Computed values

At the r2SCAN+rVV10 level, C6H10N3O6PZn [P-1, #2] shows a C44 of 8.0 GPa, a C55 of 11.1 GPa, a C66 of 12.8 GPa, a C14 of 4.3 GPa, a C15 of 3.7 GPa and a C16 of -7.0 GPa.
According to r2SCAN+U, IrMnO6Zn [P-31c, #163] has a size of the Mn NMR quadrupolar coupling CQ of 8.83 MHz, a Mn NQR frequency ν_NQR (highest line) of 2.65 MHz, a principal EFG component Vzz at the O site of -7.38 ×10²¹ V/m², an EFG asymmetry (O) of 0.42, a size of the O NMR quadrupolar coupling CQ of 4.57 MHz and an O NQR frequency ν_NQR (highest line) of 1.33 MHz.
According to DFT-r2SCAN, the Mössbauer signal from 119Sn nuclei in HgMgS4Sn [Imma, #74] has a Sn isomer shift relative to CaSnO3 or SnO2 of 1.15 mm/s, a Sn quadrupole splitting of 0.60 mm/s, a principal EFG component Vzz at the Sn site of -6.98 ×10²¹ V/m² and an EFG asymmetry (Sn) of 0.43.
At the DFT-r2SCAN level, MnP-type FeP [Pnma] shows a relative change in magnetic moment per unit volumetric strain, (dM/M)/(dV/V) of 3.67 and a K of 166 GPa. Experimentally, it has a bulk modulus of 205 GPa (MnP-type orthorhombic, high-pressure diffraction).
At the DFT-r2SCAN level, Ti4C2AsS [P-6m2] shows a principal EFG component Vzz at the S site of 2.16 ×10²¹ V/m², an EFG asymmetry (S) of 0.00, a size of the S NMR quadrupolar coupling CQ of 3.62 MHz and a S NQR frequency ν_NQR (highest line) of 1.81 MHz.
At the DFT-r2SCAN level, CuIn2Pd4Y [R-3m, #166] shows a DOS at EF of 0.39 per eV per atom.
According to r2SCAN+rVV10, CsNiUS3 [Cmcm] has a spin polarisation of the current of 100 %.
According to DFT-r2SCAN, La2P4Rh3Zn [P-4m2, #115] has a per-atom electron population of the occupied Zn(3d) states of 9.9, a normalized first moment of the occupied Zn 3d projected density of states about EF of -8.01 eV, a per-atom electron population of the occupied P(3p) states of 3.6 and a normalized first moment of the occupied P 3p projected density of states about EF of -4.29 eV.